1. C14H12Br4 in P-1, No. 2, at p = 1.5 GPa: r2SCAN+D3(BJ) effective mass of electrons 0.89 mₑ
2. Cu2K4PSb in Amm2, No. 38: r2SCAN meta-GGA lowest zone-center optical phonon frequency (negative if imaginary) 61.97 cm^-1
3. Nb2SSe in Cm, No. 8: AM05 average DOS within approximately ±0.4 eV of the Fermi level 0.642 states/eV per atom
4. BiO4Sc in Cmmm, No. 65: MN12-SX calculated band gap Eg 2.17 eV
5. Hf3Mn2Pd in P4/mmm, No. 123, -2% equibiaxial strain in (110): GGA-PBEsol average DOS within approximately ±0.2 eV of the Fermi level 0.537 states/eV per atom, elastic strain energy 11.39 meV/atom, average in-plane stress (σxx + σyy)/2 (tensile > 0) -5.726 GPa
6. CrSn12 in Im-3, No. 204: HSE06 hybrid DFT calculated band gap Eg 0.00 eV
7. ramsdellite-type titanium dioxide, uniaxially strained by +2.4% along [001]: SCAN0 calculated minimum vertical band gap 5.318 eV [experimental value: unstrained TiO2 (anatase, I41/amd): smallest direct gap = 3.98 eV (experiment quoted from earlier work)]
8. Hf2SSe5Sn in Cm, No. 8: r2SCAN+D3(BJ) average volume per atom 25.3 Å³ per atom
9. Al3As5Ga4P2 in R3m, No. 160: vdW-DF-cx (remark: doubtful: it includes the strain energy of another functional's geometry) enthalpy of formation -0.41 eV/atom
10. AlCu2Ti in P63/mmc, No. 194, +0.75% equibiaxial strain in (0001): r2SCAN-L average volume per atom 14.2 Å³ per atom [experimental value: unstrained AlCu2Ti (Fm-3m): volume = 13.66 Å³/atom (diffraction)]
11. Cu2Fe4TaTi5 in I4/mmm, No. 139: TM calculated band gap Eg 0.00 eV
12. Ga2TeSe2 in P1: r2SCAN meta-GGA directionally averaged hole effective mass (harmonic mean) 0.366 mₑ
13. CsHgN3O6 in R3, No. 146, -4.5% equibiaxial strain in (0001): HSEsol calculated minimum vertical band gap 3.786 eV
14. Ge2Hf2V in P4/mbm, No. 127: GGA-PBEsol average DOS within approximately ±0.2 eV of the Fermi level 0.527 states/eV per atom, isotropic shear modulus μ (Hill approximation) 99.39 GPa, Young's modulus (Voigt–Reuss–Hill average) 246.6 GPa, single-crystal elastic constant C11 268.2 GPa, single-crystal elastic constant C12 110.4 GPa, single-crystal elastic constant C13 105.3 GPa
15. GeI6Mn2 in P-31m, No. 162: rev-vdW-DF2 (remark: doubtful) directionally averaged hole effective mass (harmonic mean) 0.630 mₑ
16. WInO4 in Cmmm, +1% uniaxial strain along [010]: GGA-PBEsol average volume per atom 12.2 Å³ per atom
17. TiBi2Sb in Cmc21: MACE-MPA-0 (machine-learned potential) isotropic shear modulus μ (Hill approximation) 27.39 GPa, Young's modulus (Voigt–Reuss–Hill average) 72.76 GPa, isotropic Poisson ratio (VRH) 0.329, speed of sound (longitudinal, polycrystalline) 3.337 km/s, transverse sound velocity vt of the polycrystalline aggregate 1.686 km/s, elastic-constant Debye temperature TD 191.7 K
18. Au3AgIn3Sn2 in C2221: BLYP average DOS within approximately ±0.4 eV of the Fermi level 0.376 states/eV per atom
19. Al2CoCu6Ru3 in Cm, No. 8: HSE06 hybrid DFT calculated band gap Eg 0.00 eV
20. CO2 in Fm-3m: DFT-LDA enthalpy of formation 1.70 eV/atom
21. Ni2ScZn in P4/mmm, No. 123, lattice parameters set to TiNi2Zn values: r2SCAN meta-GGA single-crystal elastic constant C13 163.5 GPa, single-crystal elastic constant C33 248.8 GPa, single-crystal elastic constant C44 80.41 GPa, isotropic Poisson ratio (VRH) 0.380
22. O3PbZn in R32, No. 155: r2SCAN+rVV10 average volume per atom 12.2 Å³ per atom
23. Ga3SSe2 in P3m1, No. 156, -0.75% equibiaxial strain in (0001): TASK calculated band gap Eg 2.41 eV
24. Ge2N8Si3Sn in Pm, No. 6: MACE-MPA-0 (machine-learned potential) enthalpy of formation -0.54 eV/atom